Computed values

## GdSc<sub>4</sub> (I4/mmm, #139)
MVS results
remark: not the ground state
density of states within about 0.2 eV of the Fermi energy: 0.931 states/eV per atom
spin polarization around the Fermi energy: 9.22 %
largest single-site spin moment (m<sub>max</sub>): 7.204 μ_B

## Cs<sub>6</sub>OSe<sub>2</sub> (P-3m1, #164)
HSE06 results
calculated minimum direct band gap: 2.887 eV

## ordered In<sub>0.875</sub>Al<sub>0.125</sub> (P-6m2, #187)
PBEsol results
density: 6.980 g/cm³
average nearest-neighbor distance: 3.233 angstrom
cell parameter a: 6.513 angstrom
unit-cell parameter c: 5.379 angstrom
avg. NN distance at the In site (12 neighbors): 3.271 angstrom

## BaAl<sub>2</sub>C<sub>2</sub> (P-3m1, #164)
r2SCAN+D3(BJ) results
mean atomic volume: 15 Å3/atom

## SrAg2Se2 (P-3m1)
LDA results
compression modulus: 64 GPa

## CoPdGe<sub>4</sub> (R-3m, #166), -2% biaxial strain in the (0001) plane
LDA results
calculated electronic band gap: 0.0 eV

## Zr6NiIn2 (P-62m)
r2SCAN results
mean atomic volume: 22 Å3/atom

## Co<sub>2</sub>GeS<sub>4</sub> (I-42m, #121), on the lattice of Mn2GeS4
PBEsol results
average nearest-neighbor distance: 2.218 angstrom
avg. NN distance at the Co site (4 neighbors): 2.202 angstrom

## V4Nb (R-3m)
LDA results
density of states within about 0.2 eV of the Fermi energy: 1.722 states/eV per atom

## K<sub>2</sub>TiRuO<sub>6</sub> (Fm-3m, #225)
PBEsol results
electrical resistivity at 300 K: 18 uOhm cm

## CaGa<sub>2</sub>S<sub>2</sub>Te<sub>2</sub> (C2, #5)
LDA results
mean atomic volume: 27 Å3/atom

## Li2SrSnTe4 (I-42m)
r2SCAN+D3(BJ)-ATM results
remark: doubtful
one-third of the trace of the high-frequency dielectric tensor: 6.719
orientationally averaged refractive index in the long-wavelength limit: 2.592

## Lu<sub>3</sub>AgO<sub>6</sub> (P-1, #2)
PBEsol results
formation energy per atom: -2.7 eV per atom

## Cs<sub>3</sub>TeO<sub>4</sub>F (P-43m, #215)
HSE06 results
calculated electronic band gap: 5.1 eV

## 3R graphite (carbon), at 4 GPa
rev-vdW-DF2 results
mean atomic volume: 8 Å3/atom
experimental value: C (R-3m) at ambient pressure: volume = 8.74 Å³/atom (diffraction)

## lithium tetracyanoborate (P-43m, #215)
r2SCAN+D3(BJ)-ATM results
mean atomic volume: 16 Å3/atom

## RuNiRh (I4mm)
HSE06 results
calculated electronic band gap: 0.0 eV

## Na<sub>2</sub>PbGeTe<sub>3</sub>Se (Cm, #8)
PBEsol results
remark: doubtful
one-third of the trace of the high-frequency dielectric tensor: 12.53
orientationally averaged refractive index in the long-wavelength limit: 3.540

## CaMgSe<sub>2</sub> (P4/mmm, #123)
PBEsol results
mean atomic volume: 23 Å3/atom

## ordered GaP<sub>0.25</sub>As<sub>0.5</sub>Sb<sub>0.25</sub> (Pmm2, #25)
GFN1-xTB (tight binding) results
Θ<sub>D</sub> (elastic): 282.0 K

## LaYIr<sub>4</sub> (F-43m, #216)
PBEsol results
remark: doubtful
λ: 0.264
electron mean free path at 300 K: 4.596 nm

## YAg<sub>2</sub>Ga<sub>2</sub> (I4/mmm, #139)
HSE12s results
compression modulus: 83 GPa

## Ba2SnPbO6 (C2/m), +2% uniaxial strain along [100]
HSE06 results
calculated electronic band gap: 1.3 eV

## potassium tellurate (I4/mmm, #139)
PET-OMat-S (machine-learned potential) results
C<sub>44</sub>: 19.48 GPa
Poisson's ratio (Voigt–Reuss–Hill average): 0.241
polycrystalline longitudinal sound velocity: 5.227 km s⁻¹
transverse wave speed c<sub>T</sub> in a polycrystalline solid: 3.054 km s⁻¹
Θ<sub>D</sub> (elastic): 403.3 K

## HgSnSe<sub>2</sub> (P4/mmm, #123)
HSE06 results
C<sub>13</sub>: 35.41 GPa
C<sub>33</sub>: 112.5 GPa
C<sub>44</sub>: 17.53 GPa
Poisson's ratio (Voigt–Reuss–Hill average): 0.324
polycrystalline longitudinal sound velocity: 3.395 km s⁻¹
transverse wave speed c<sub>T</sub> in a polycrystalline solid: 1.733 km s⁻¹

## ordered Cd<sub>0.25</sub>Hg<sub>0.25</sub>Zn<sub>0.5</sub>Se (P-42m, #111)
MACE-MPA-0 (machine-learned potential) results
lowest zone-center optical phonon frequency (negative if imaginary): 29.67 cm⁻¹

## Cu<sub>2</sub>ZnSnSe<sub>3</sub>Te (Cm, #8), -1.2% biaxial strain in the (001) plane
TM results
calculated electronic band gap: 0.0 eV

## B2 RhGa (Pm-3m, #221)
r2SCAN results
mean atomic volume: 14 Å3/atom
experimental value: volume = 13.55 Å³/atom (diffraction)

## TiGeO<sub>4</sub> (I-4m2, #119)
r2SCAN results
remark: without LO-TO splitting
highest Γ-point phonon frequency: 765 cm⁻¹

## HfTa2W3 (Cmm2)
optPBE-vdW results
mean atomic volume: 18 Å3/atom

## MoRh<sub>2</sub>Zn (P4/mmm, #123)
PET-MAD-S 1.6 (machine-learned potential) results
lowest zone-center optical phonon frequency (negative if imaginary): 130.4 cm⁻¹

## YNiAuZn (R3m, #160)
LDA results
lowest zone-center optical phonon frequency (negative if imaginary): 93.93 cm⁻¹